{"formula": "GeBi2Te4", "case": "atomically thin sheet", "xc": "WC", "CBM depth below vacuum [eV]": 4.2}
{"formula": "PtCuAl4", "sg": "P4/mmm, #123", "xc": "MACE-MPA-0 (machine-learned potential)", "polycrystalline shear modulus in the Voigt-Reuss-Hill approximation [GPa]": 40.63, "E_VRH [GPa]": 108.0, "C11 [GPa]": 183.9, "C12 [GPa]": 38.23, "C13 [GPa]": 79.75, "C33 [GPa]": 199.0}
{"formula": "Ga2NP", "sg": "P3m1", "xc": "DFT-PBE", "cell volume per atom [Å3/atom]": 16}
{"formula": "Ge2SiN4", "sg": "Imma", "xc": "DFT-PBEsol", "effective mass of electrons [m_e]": 0.39}
{"formula": "Sb2Te3", "sg": "R-3m, #166", "measured": "highest zone-centre phonon 165 cm⁻¹ (rhombohedral, Raman spectroscopy)", "xc": "PBE+D3(BJ)", "remark": "without LO-TO splitting", "maximum zone-center phonon frequency (no LO-TO splitting) [cm⁻¹]": 168}
{"formula": "HfTi6N7", "sg": "C2/m, #12", "case": "uniaxial [001] strain of -0.8%", "xc": "DFT (r2SCAN)", "maximum first-shell bond length around nitrogen [angstrom]": 2.205, "average transverse strain [%]": 0.204}
{"formula": "Cs2PdF6", "sg": "Fm-3m, #225", "measured": "a = 9.01 Å (cubic)", "xc": "DFT (r2SCAN)", "cell parameter a [angstrom]": 8.985, "density [g/cm³]": 4.452, "average nearest-neighbor distance ⟨dNN⟩ [angstrom]": 2.207, "d_min(Pd–first shell) [angstrom]": 1.925, "maximum first-shell bond length around palladium [angstrom]": 1.925}
{"formula": "ReMoSe4", "sg": "P-3m1, #164", "xc": "LDA (VWN)", "computed band gap [eV]": 0.0}
{"formula": "Ti4Nb3Al9", "sg": "P4/mmm, #123", "xc": "DFT (LDA)", "electronic density of states near the Fermi level (within about 0.4 eV) [states/eV per atom]": 0.639}
{"formula": "IrAg", "sg": "Cmmm, #65", "xc": "SevenNet-l3i5 (machine-learned potential)", "lowest zone-center optical phonon frequency (negative if imaginary) [cm⁻¹]": -31.01}
{"formula": "GdGa2AlO6", "sg": "Cm", "xc": "DFT-PBE", "formation energy from the elements [eV per atom]": -2.4}
{"formula": "W3MoSe6Te2", "sg": "P3m1, #156", "xc": "GLLB-SC", "hole effective mass (harmonic mean over directions) [m_e]": 1.007}
{"formula": "GeSiN2O", "sg": "P21, #4", "case": "under biaxial strain of +1.5% in the (100) plane", "xc": "DFT-PBE", "cell volume per atom [Å3/atom]": 13}
{"formula": "LaYV2O8", "sg": "I-4m2, #119", "xc": "DFT-PBEsol", "computed band gap [eV]": 2.9}
{"formula": "NiMn", "sg": "Amm2, #38", "case": "at p = 15 GPa", "measured": "NiMn (P4/mmm) at ambient pressure: volume 11.89 Å³/atom (diffraction)", "xc": "DFT-PBEsol", "cell volume per atom [Å3/atom]": 10}
{"formula": "HfSnS3Se", "case": "sheet", "xc": "DFT-PBEsol", "electronic density of states near the Fermi level (within about 0.2 eV) [states/eV per atom]": 0.138}
{"formula": "Sn6N", "sg": "P-31c", "xc": "rev-vdW-DF2", "remark": "doubtful", "electronic density of states near the Fermi level (within about 0.4 eV) [states/eV per atom]": 0.552}
{"formula": "Si3C2Ge", "sg": "P3m1", "xc": "revTPSS", "remark": "doubtful", "electronic density of states near the Fermi level (within about 0.4 eV) [states/eV per atom]": 0.146}
{"formula": "RuTaO4", "sg": "Cmmm, #65", "xc": "PET-OMat-S (machine-learned potential)", "lowest zone-center optical phonon frequency (negative if imaginary) [cm⁻¹]": 33.30}
{"formula": "sarcopside-type Ni3P2O8", "case": "uniaxial [010] strain of +2%", "xc": "DFT-PBEsol", "maximum first-shell bond length around nickel [angstrom]": 2.154, "average transverse strain [%]": -0.558}
{"formula": "zinc-blende AlP", "measured": "bulk modulus 95 GPa", "xc": "AM05", "bulk modulus B [GPa]": 84}
{"formula": "TiNi", "sg": "P-6m2, #187", "case": "at p = 7.5 GPa", "measured": "TiNi (P21/m) at ambient pressure: volume 13.73 Å³/atom (diffraction)", "xc": "WC", "cell volume per atom [Å3/atom]": 13}
{"formula": "TlPbI3", "sg": "Pm-3m, #221", "case": "at p = 2 GPa", "measured": "TlPbI3 (Cmcm) at ambient pressure: band gap 2.25 eV (single crystal)", "xc": "GW (G0W0@PBE)", "computed lowest direct band-gap energy E_dir [eV]": 1.712}
{"formula": "FeCo2Pd", "sg": "P2/m, #10", "xc": "SevenNet-l3i5 (machine-learned potential)", "bulk modulus B [GPa]": 198}